At the revTPSS level, triclinic RbAuIBr$_2$ (space group P$\bar{1}$) shows a calculated maximum gap around the Fermi energy of 1.239 eV and a calculated HOMO-LUMO energy gap ΔE$_{HL}$ of 0.380 eV.
According to DFT (PBE), Sc substituting for Lu in LaLuO3 (space group P3m1) (1 in 6) has a calculated maximum gap around the Fermi energy of 3.974 eV and a calculated HOMO-LUMO energy gap ΔE$_{HL}$ of 3.974 eV. In experiments on LaLuO3 (Pnma), the optical gap is 5.6 eV (at an unstated temperature, on a single crystal).
At the DFT (PBEsol) level, neutral H in an interstitial position (H$_{i}$) in monoclinic sodium perrhenate (space group C2/c) (24-atom cell) (remark: doubtful: it relaxed to a cell whose proportions differ from the given one's by over 8%) shows a calculated maximum gap around the Fermi energy of 2.756 eV and a calculated HOMO-LUMO energy gap ΔE$_{HL}$ of 0.332 eV.
At the DFT (PBE) level, monoclinic CaY$_2$Te$_2$Se$_2$ (space group P2/m) shows a calculated maximum gap around the Fermi energy of 0.838 eV and a calculated HOMO-LUMO energy gap ΔE$_{HL}$ of 0.838 eV.
According to HSE06 hybrid DFT, a neutral Al antisite on the Ga site (AlGa) (site 1 of 2) in trigonal ScGa$_2$AlN$_4$ (space group P3m1) (32-atom cell) has a calculated maximum gap around the Fermi energy of 3.727 eV and a calculated HOMO-LUMO energy gap ΔE$_{HL}$ of 3.727 eV.
According to HSE06 hybrid DFT, Al substituting for Sn (site 2 of 2) in SnSi4 (space group Cm) (1 in 6) has a calculated maximum gap around the Fermi energy of 0.341 eV and a calculated HOMO-LUMO energy gap ΔE$_{HL}$ of 0.000 eV.
According to revPBE, substitutional C on the N site (CN) (next to 6 Al) in cubic ordered Al$_{0.75}$In$_{0.25}$N (space group Pm$\bar{3}$m) (12.5% C) (remark: doubtful: the moment doesn't fit the electron count, so bands are partly filled on this k-mesh) has a calculated maximum gap around the Fermi energy of 2.364 eV and a calculated HOMO-LUMO energy gap ΔE$_{HL}$ of 0.000 eV.
According to DFT (PBE), substitutional Cu on the Zn site (CuZn) in tetragonal Mg$_2$CdZnS$_4$ (space group I$\bar{4}$2m) (under +1.2% of biaxial strain in the (001) plane, 1 in 4) has a calculated maximum gap around the Fermi energy of 1.797 eV and a calculated HOMO-LUMO energy gap ΔE$_{HL}$ of 0.000 eV.
At the optB86b-vdW level, a neutral As-site vacancy (VAs) (next to 2 Al and 2 Ga) in orthorhombic InGaAlAs$_3$ (space group Imm2) (30-atom cell) shows a calculated maximum gap around the Fermi energy of 0.682 eV and a calculated HOMO-LUMO energy gap ΔE$_{HL}$ of 0.000 eV.
According to PBE0, a neutral Al-site vacancy (VAl) in trigonal In$_2$GaAlN$_4$ (space group P3m1) (32-atom cell) (remark: doubtful) has a calculated maximum gap around the Fermi energy of 1.839 eV.
At the DFT-LDA level, neutral H in an interstitial position (H$_{i}$) in NaCl-type cesium fluoride (32-atom cell) shows a calculated maximum gap around the Fermi energy of 5.018 eV and a calculated HOMO-LUMO energy gap ΔE$_{HL}$ of 0.000 eV. Experiment gives undoped CsF (Fm-3m) a band gap of 10.0 eV.
At the mBJ level, Hg substituting for Al in InGaAl2N4 (space group P-42m) (1 in 8) shows a calculated maximum gap around the Fermi energy of 1.489 eV and a calculated HOMO-LUMO energy gap ΔE$_{HL}$ of 0.054 eV.
At the DFT (PBEsol) level, tetragonal Ba$_2$SrSn$_3$O$_9$ (space group P4/mmm) shows a calculated maximum gap around the Fermi energy of 0.955 eV and a calculated HOMO-LUMO energy gap ΔE$_{HL}$ of 0.955 eV.
According to DFT (PBEsol), substitutional Sn on the In site (SnIn) in rhombohedral ScInO$_3$ (space group R3c) (1 in 8) has a calculated maximum gap around the Fermi energy of 2.597 eV and a calculated HOMO-LUMO energy gap ΔE$_{HL}$ of 0.000 eV.
At the HSE06@PBE level, rhombohedral HfSiC$_2$ (space group R3m) shows a calculated maximum gap around the Fermi energy of 2.092 eV and a calculated HOMO-LUMO energy gap ΔE$_{HL}$ of 2.092 eV.
At the HSE06 hybrid DFT level, trigonal ordered W$_{0.5}$Mo$_{0.5}$Te$_2$ (space group P$\bar{3}$m1) shows a calculated maximum gap around the Fermi energy of 1.161 eV and a calculated HOMO-LUMO energy gap ΔE$_{HL}$ of 1.161 eV.
At the B3LYP level, a neutral Zr-site vacancy (VZr) in tetragonal ordered Hf$_{0.5}$Zr$_{0.5}$O$_2$ (space group P$\bar{4}$m2) (24-atom cell) shows a calculated maximum gap around the Fermi energy of 3.137 eV, a calculated HOMO-LUMO energy gap ΔE$_{HL}$ of 2.169 eV, a net spin magnetic moment per cell of 4 Bohr magnetons and a maximum spin magnetic moment on a single atom of 0.680 Bohr magnetons.
According to HSE06 hybrid DFT, a neutral In-site vacancy (VIn) in monoclinic Sc$_2$In$_2$AlN$_5$ (space group C2/m) (30-atom cell) (remark: doubtful: the moment doesn't fit the electron count, so bands are partly filled on this k-mesh) has a calculated maximum gap around the Fermi energy of 2.220 eV, a calculated HOMO-LUMO energy gap ΔE$_{HL}$ of 0.000 eV, a net spin magnetic moment per cell of 0.750 Bohr magnetons and a maximum spin magnetic moment on a single atom of 0.360 Bohr magnetons.
At the HSE06@PBE level, substitutional Si on the Hf site (SiHf) in tetragonal hafnium oxide (space group P4$_2$/nmc) (1 in 8) shows a calculated maximum gap around the Fermi energy of 6.217 eV and a calculated HOMO-LUMO energy gap ΔE$_{HL}$ of 6.217 eV. In experiments on undoped HfO2 (monoclinic, P21/c), the band gap is 6.0 eV (approximate).
At the DFT (PBE) level, monoclinic Sc$_4$O$_3$Se$_2$S (space group C2) shows a calculated maximum gap around the Fermi energy of 0.828 eV and a calculated HOMO-LUMO energy gap ΔE$_{HL}$ of 0.828 eV.
According to WC, Cl substituting for O (site 3 of 8) in Hf2TiVO8 (space group Pm) (1 in 16) has a calculated maximum gap around the Fermi energy of 2.539 eV and a calculated HOMO-LUMO energy gap ΔE$_{HL}$ of 0.089 eV.
At the r²SCAN0 level, cubic KRbAgAlF$_6$ (space group F$\bar{4}$3m) shows a calculated maximum gap around the Fermi energy of 6.377 eV and a calculated HOMO-LUMO energy gap ΔE$_{HL}$ of 6.377 eV.
According to DFT (PBEsol), substitutional C on the N site (CN) (next to 6 Al) in cubic ordered Sc$_{0.25}$Al$_{0.75}$N (space group Pm$\bar{3}$m) (1 in 16) has a calculated maximum gap around the Fermi energy of 1.873 eV and a calculated HOMO-LUMO energy gap ΔE$_{HL}$ of 0.000 eV.
According to DFT (PBEsol), monoclinic sodium hydroxide (space group P2$_1$/m) has a calculated maximum gap around the Fermi energy of 2.994 eV and a calculated HOMO-LUMO energy gap ΔE$_{HL}$ of 2.994 eV.